Formula	Symmetry	Case	Method	Result
lanthanum nickel palladium phosphide (LaNiPdP2)	P4/nmm	-	r2SCAN	bulk elastic modulus 136 GPa
bismuth scandium tin oxide (BiScSnO6)	Pnc2	-	r2SCAN+rVV10	V/N 12.2 Å^3/atom
calcium cadmium oxide (Ca3CdO4)	Pm-3m	-	HSE06	calculated band-gap energy 2.62 eV
WSi2N4	R3m	-	r2SCAN	net spin moment 0.00 μB/atom
eta-AuSn4	Ccce	(111) slab	r2SCAN	surface energy σ 0.43 J/m^2
intermetallic La3Ru	Pnma	(010) slab	r2SCAN	workfunction 2.62 eV
scandium nitride (Sc39N34)	P-3m1	-	r2SCAN	surface energy for the energetically favored orientation and termination 1.06 J/m^2; work function Φ for the most stable facet and termination 4.79 eV
Na2Lu4Si8PN17	Cm	-	r2SCAN	E_f -1.39 eV per atom
Sr5Ge2Te2	Cmce	-	r2SCAN	bulk elastic modulus 37 GPa
Mn3Pd2	C2/m	-	r2SCAN+rVV10	shear modulus of elasticity 67 GPa; Young modulus 171 GPa
NaPd3AsP5	C2/c	-	HSE06	calculated minimum direct band gap 1.19 eV
barium hafnium tantalum oxide (Ba2HfTaO6)	Fm-3m	neutral V_O center, O-rich	r2SCAN	formation energy 7.08 eV
Cd2NbSbO7	Ima2	-	mBJ	mBJ-calculated energy gap Eg 2.95 eV
Sc4Hf4SnC6	P2/m	-	r2SCAN	shear modulus of elasticity 71 GPa; Young modulus 177 GPa
Mg2NCl	R-3m	-	the study of doping limits (r2SCAN, against HSE06's band edges)	p-type Fermi level limit above Ev 1.01 eV; n-type doping limit (E_CBM − EF) 0.16 eV
tungsten chromium technetium silicide (W3CrTc8Si4)	Pm-3m	-	r2SCAN	maximum on-site magnetic moment 2.16 Bohr magnetons; magnetization 0.00 T; absolute value of the spin polarization at EF 0.00 %; E(lowest non-FM order) − E(FM) -68 meV per magnetic atom
thorium cobalt germanide (ThCoGe2)	Cmcm	(061) slab	r2SCAN	r2SCAN molecular adsorption energy of H2 -0.30 eV
MgGa4As2S4	I-42d	-	r2SCAN+rVV10	E_f -0.80 eV per atom
MgZnBe2Se4	I-4	-	r2SCAN+rVV10	calculated band-gap energy 3.12 eV
intermetallic MgNiGa	P4/nmm	-	PBEsol	E_f -0.29 eV per atom
manganese aluminum boride (Mn4AlB5)	Cmcm	-	r2SCAN	E_f -0.38 eV per atom
lanthanum yttrium oxide (LaYO3)	R-3	site: La1	PBEsol ΔSCF, scaled to measurement	estimated lowest 4f→5d absorption energy of Ce³⁺ 2.10 eV
intermetallic Na2Y2Hg3	P4mm	-	r2SCAN+rVV10	shear modulus of elasticity 16 GPa; Young modulus 41 GPa
Cd6Zn(SH)S6Cl	Cm	-	r2SCAN+rVV10	E_f -0.75 eV per atom